Within DFT (PBEsol), Al<sub>2</sub>Na<sub>2</sub>S<sub>3</sub>Se in P1 is found to have an effective mass of electrons of 0.25 m_0.

Within SevenNet-0 (machine-learned potential), FeMoV<sub>2</sub> in Fm-3m is found to have a lowest optical-branch frequency at the BZ center (negative for an imaginary mode) of 50.91 cm⁻¹.

Within PET-OMat-S (machine-learned potential), FePdSc<sub>2</sub> in P4/mmm is found to have an atomic volume of 16.6 A^3/atom.

Within SCAN, MnO<sub>6</sub>Sr<sub>2</sub>Zr in Fm-3m (remark: not the ground state) is found to have a net spin moment of 0.30 μ_B/atom.

Within rigid-ion Morse (force field), strontium zincate in Pnma (at 12 GPa) is found to have an atomic volume of 12.0 A^3/atom. Experimentally, SrZnO2 (Pnma) at ambient pressure has a volume of 13.90 Å³/atom (diffraction).

Within DFT (PBEsol), As<sub>2</sub>Ir<sub>2</sub>Sr in I4/mmm is found to have a bulk modulus K of 101 GPa.

AsSiW<sub>6</sub> in Pm-3 was studied in DFT (PBEsol), where its near-Fermi-level density of states (DOS, window half-width ≈ 0.2 eV) equals 0.490 states/eV per atom, its arithmetic mean of the Voigt and Reuss shear moduli equals 114.9 GPa, its isotropic Young's modulus in the Voigt–Reuss–Hill (VRH) scheme equals 303.6 GPa, its C<sub>11</sub> equals 475.8 GPa, its C<sub>12</sub> equals 187.1 GPa and its C<sub>44</sub> equals 98.54 GPa.

PtRu<sub>3</sub>Y<sub>2</sub> in R-3m was studied in DFT (PBEsol), where its C<sub>33</sub> equals 296.1 GPa, its C<sub>44</sub> equals 78.82 GPa, its ν (Hill average) equals 0.340, its aggregate compressional wave velocity V<sub>P</sub> equals 5.066 km s⁻¹, its polycrystalline shear wave velocity equals 2.495 km s⁻¹ and its elastic Debye temperature θ<sub>D</sub> equals 321.5 K.

Ga3AlAs4 in P3m1 was studied in PET-OMAD-S (machine-learned potential), where its enthalpy of formation equals -0.34 eV/atom.

As<sub>2</sub>Fe<sub>2</sub>O<sub>7</sub> in C2/m was studied in PET-OMat-S (machine-learned potential) (remark: doubtful: it relaxed to a cell whose proportions differ from the given one's by over 8%), where its arithmetic mean of the Voigt and Reuss shear moduli equals 29.22 GPa, its isotropic Young's modulus in the Voigt–Reuss–Hill (VRH) scheme equals 80.23 GPa, its ν (Hill average) equals 0.373, its aggregate compressional wave velocity V<sub>P</sub> equals 5.724 km s⁻¹, its polycrystalline shear wave velocity equals 2.576 km s⁻¹ and its elastic Debye temperature θ<sub>D</sub> equals 369.7 K.

S<sub>2</sub>SeTe<sub>3</sub>Zn<sub>6</sub> in Cm was studied in PET-MAD-S 1.6 (machine-learned potential), where its lowest optical-branch frequency at the BZ center (negative for an imaginary mode) equals 44.95 cm⁻¹.

Ir2PtNi in I-4m2 (on the lattice of Ir2CoNi) was studied in PET-OMat-S (machine-learned potential), where its lowest optical-branch frequency at the BZ center (negative for an imaginary mode) equals 153.1 cm⁻¹.

Within PET-OMAD-S+D3(BJ) (machine-learned potential), Cd<sub>2</sub>Pb<sub>2</sub>S<sub>3</sub>Te in R3m is found to have an enthalpy of formation of -0.36 eV/atom.

Cd<sub>2</sub>MgTe<sub>4</sub>Zn in Cm was studied in HSE06 hybrid DFT, where its calculated E<sub>g</sub> equals 1.95 eV.

Within HSE12s+SOC, TaPd5 in Cmmm (+0.8% biaxial strain in the (010) plane) is found to have a near-Fermi-level density of states (DOS, window half-width ≈ 0.2 eV) of 0.372 states/eV per atom, a total energy per atom referenced to zero strain of 1.542 meV/atom and a mean in-plane normal stress in the tension-positive convention of 1.951 GPa.

3C-carborundum ((110) plane strained biaxially by +1.5%) was studied in PET-MAD-S 1.6 (machine-learned potential), where its total energy per atom referenced to zero strain equals 7.671 meV/atom and its mean in-plane normal stress in the tension-positive convention equals 7.602 GPa.

MgSe<sub>2</sub>Te<sub>2</sub>Zn<sub>3</sub> in P3m1 ((0001) plane strained biaxially by -1.2%) was studied in GW (G₀W₀@r2SCAN), where its calculated E<sub>g</sub> equals 2.01 eV.

Within HSE06 hybrid DFT, ScRhCu2 in I4/mmm (remark: doubtful: it includes the strain energy of another functional's geometry) is found to have an enthalpy of formation of -0.55 eV/atom.

Sc4Ni3PtSb4 in P-43m was studied in DFT (PBEsol), where its polycrystalline shear wave velocity equals 2.971 km s⁻¹ and its elastic Debye temperature θ<sub>D</sub> equals 368.1 K.

CuCdAlS3 in Cm (-2% biaxial strain in the (001) plane) was studied in optB88-vdW, where its atomic volume equals 20.9 A^3/atom.

Within RPA@PBEsol, AuZn<sub>3</sub> in Pm-3m (remark: doubtful: it includes the strain energy of another functional's geometry) is found to have an enthalpy of formation of -0.16 eV/atom. Experiment gives AuZn3 (Pm-3n) a formation enthalpy of -93.8 kJ/mol, or -0.243 eV/atom (298 K).

Within HSE06 hybrid DFT, GaMg<sub>4</sub>Pd in I422 is found to have an atomic volume of 19.4 A^3/atom.

C<sub>5</sub>Mo<sub>4</sub>SiW<sub>2</sub> in P3m1 was studied in AM05, where its calculated E<sub>g</sub> equals 0.00 eV.

inverse perovskite InNTi<sub>3</sub> was studied in DFT (PBEsol), where its enthalpy of formation equals -0.99 eV/atom.

BrCsF<sub>2</sub>Sn in Cm (under uniaxial strain of +1.5% in the [010] direction, other dimensions fixed) was studied in PBEsol+D3(BJ), where its calculated E<sub>g</sub> equals 3.13 eV.

NiPt<sub>3</sub>Si<sub>8</sub> in Pm-3m was studied in r2SCAN+rVV10, where its near-Fermi-level density of states (DOS, window half-width ≈ 0.4 eV) equals 0.279 states/eV per atom.

Mo<sub>2</sub>NbSe<sub>2</sub>Te<sub>4</sub> in P3m1 ((0001) plane strained biaxially by -1.5%) was studied in r2SCAN+rVV10, where its calculated E<sub>g</sub> equals 0.00 eV.

Within PET-OMAD-S (machine-learned potential), AlAs<sub>4</sub>In<sub>4</sub>P in I-4m2 is found to have a bulk modulus K of 58 GPa.

Cr<sub>2</sub>Ta<sub>3</sub> in I4/mmm was studied in PET-OMat-S (machine-learned potential), where its atomic volume equals 15.5 A^3/atom.

cubic perovskite CsMgCl3 in Pm-3m was studied in HSE06 hybrid DFT, where its calculated minimum direct band gap equals 5.694 eV. When CsMgCl3 (P63/mmc) is measured, the band gap is 8.5 eV.

ZrV2N3 in P4/nmm was studied in HSE06 hybrid DFT, where its enthalpy of formation equals -1.19 eV/atom.

Al<sub>3</sub>N<sub>4</sub>Sc in P3m1 ((0001)-plane biaxial strain: -3%, cell clamped out of plane) was studied in r2SCAN meta-GGA, where its total energy per atom referenced to zero strain equals 31.88 meV/atom and its mean in-plane normal stress in the tension-positive convention equals -15.58 GPa.